Calculated properties

| formula | space group | system | theory | remark | result | experiment |
|---|---|---|---|---|---|---|
| Sn4ZnTe5 | I4 | - | DFT (PBEsol) | - | density of states within about 0.2 eV of the Fermi level 0.146 states/eV per atom | - |
| MgZr₃N₄ | Pm3̄m, no. 221 | - | HSE06 hybrid DFT | - | density of states within about 0.2 eV of the Fermi level 0.136 states/eV per atom; shear modulus (Hill average) 175.9 GPa; Young's modulus (Hill average) 428.3 GPa; elastic constant C11 491.6 GPa; elastic constant C12 133.1 GPa; elastic constant C44 173.7 GPa | - |
| Bi₁₂HfO₂₀ | I23, no. 197 | under biaxial strain of +3.6% in the (001) plane | HSE06 hybrid DFT | - | calculated smallest direct gap 3.802 eV | - |
| Na2SnBrI3 | I4mm | at 3 GPa | PBEsol+D3(BJ) | - | calculated band gap 0.40 eV | - |
| SrMnIn3 | Pm-3m | +2% uniaxial strain along [001] | r2SCAN meta-GGA | - | largest spin moment on one atom 3.252 μB; energy relative to the unstrained cell 3.993 meV/atom; uniaxial stress, positive in tension 2.265 GPa | - |
| PbZn₂O₃ | Immm, no. 71 | at p = 10 GPa | AM05 | - | hole mass (harmonic mean over directions) 0.693 m_e | - |
| Mg₆GaAl | P4/mmm, no. 123 | - | DFT-LDA | - | elastic constant C33 80.36 GPa; Poisson's ratio (Hill average) 0.279; longitudinal speed of sound in a polycrystal 5.804 km/s; transverse speed of sound in a polycrystal 3.211 km/s; elastic Debye temperature 393.7 K | - |
| Ga₄As₃P | P4̄3m, no. 215 | - | DFT-LDA | - | calculated smallest direct gap 0.757 eV | Ga4As3P (alloy, F-43m): band gap = 1.72 eV (film, photoluminescence) |
| CaGeP₂O₈ | C2/c, no. 15 | - | HSE06 hybrid DFT | - | calculated smallest direct gap 6.541 eV; median energy of the optical transitions 13.62 eV | - |
| ZrNiSi | P63mc | on the lattice of ZrPdSi | TASK | - | calculated band gap 0.00 eV | - |
| TiMnTe₄ | C2/m, no. 12 | - | DFT-LDA | - | density of states within about 0.2 eV of the Fermi level 0.610 states/eV per atom; spin polarisation near the Fermi level 21.26 %; largest spin moment on one atom 3.033 μB | - |
| carbon dioxide | Cmce, no. 64 | - | GW (G0W0@r2SCAN) | - | calculated band gap 10.72 eV | - |
| TiAu4 | I4/m | +0.5% uniaxial strain along [100] | r2SCAN meta-GGA | - | volume 17.0 Å³/atom | - |
| Mg₄Pt₂Ag | R3̄m, no. 166 | under biaxial strain of -1.6% in the (0001) plane | r2SCAN meta-GGA | - | volume 17.6 Å³/atom | - |
| Sr2SnH8 | C2/m | - | HSE06 hybrid DFT | - | calculated band gap 3.18 eV | - |
| Cu₉ZnGa₂ | P4/mmm, no. 123 | - | mTASK | - | reflectance at 589 nm 71.41 %; refractive index at 589 nm 1.152; extinction coefficient at 589 nm 3.389; refractive index at 193 nm 1.274; extinction coefficient at 193 nm 1.873 | - |
| Fe₄CoAl₅ | P4/mmm, no. 123 | - | SevenNet-l3i5 (machine-learned potential) | - | lowest optical phonon at the zone centre (negative if imaginary) 103.5 cm⁻¹ | - |
| Sr₄In₂N | I4₁/amd, no. 141 | - | MACE-MPA-0 (machine-learned potential) | - | formation energy -0.53 eV/atom | - |
| LaZnAg₃Si₂ | Amm2, no. 38 | - | DFT (PBEsol) | - | formation energy -0.37 eV/atom | - |
| PdTeO₃ | P2₁/m, no. 11 | under biaxial strain of -1% in the (001) plane | evGW0@PBEsol | - | onset of strong absorption (10 per μm) 2.791 eV; reflectance at 589 nm 19.78 %; refractive index at 589 nm 2.601; extinction coefficient at 589 nm 0.037; refractive index at 193 nm 2.151; extinction coefficient at 193 nm 1.262 | - |
| Sr₃MnO | Pm3̄m, no. 221 | - | r2SCAN meta-GGA | - | density 3.858 g/cm³; mean distance to the nearest neighbour 2.836 Å; lattice constant a 5.238 Å; mean distance from the Mn site to its 12 nearest neighbours 3.704 Å | - |
| CaP₂S₄ | I4/m, no. 87 | fixed CaB₂S₄ cell | r2SCAN meta-GGA | - | mean distance to the nearest neighbour 2.382 Å; mean distance from the P site to its 4 nearest neighbours 2.315 Å | - |
| nickel thioindate | I4̄, no. 82 | - | MACE-MPA-0 (machine-learned potential) | - | shear modulus (Hill average) 11.66 GPa; Young's modulus (Hill average) 30.32 GPa; elastic constant C11 29.48 GPa; elastic constant C12 24.97 GPa; elastic constant C13 18.99 GPa; elastic constant C33 44.53 GPa | - |
| Au3Ni5 | I-4m2 | - | HSE06 hybrid DFT | doubtful | formation energy -0.05 eV/atom | - |
| C36H32O4 | P-1 | at 1 GPa | rVV10 | - | longest distance from H to its first shell of neighbours 1.099 Å; change in volume -6.027 % | - |
| C14H12N2O4 | P-1 | - | HSEsol | doubtful | electron effective mass 2.55 m_e | - |
| MgZnO₂ | R3̄m, no. 166 | - | MACE-MPA-0 (machine-learned potential) | - | formation energy -2.13 eV/atom | - |
| GaAlBAs₃ | Cm, no. 8 | - | DFT (PBEsol) | - | bulk modulus 86 GPa | - |
| Au2InSn | Pm | Pm order with 0% unlike pairs | DFT-LDA | - | density of states within about 0.4 eV of the Fermi level 0.393 states/eV per atom | - |
| orthorhombic mercury monoxide | - | under biaxial strain of -2.4% in the (010) plane, other dimensions fixed | DFT-LDA | doubtful: it relaxed to a cell whose proportions differ from the given one's by over 8% | calculated band gap 0.25 eV | unstrained HgO (Pnma): band gap = 2.19 eV (photoconductivity) |
| CsCl-type PdIn | - | under biaxial strain of +3% in the (111) plane | DFT (PBEsol) | - | density of states within about 0.2 eV of the Fermi level 0.371 states/eV per atom; mean in-plane stress, positive in tension 6.088 GPa | - |
| Na₂ZnMnCl₆ | R3, no. 146 | fixed Na₂CdMnCl₆ cell | r2SCAN meta-GGA | - | magnetic moment 0.50 μB/atom | - |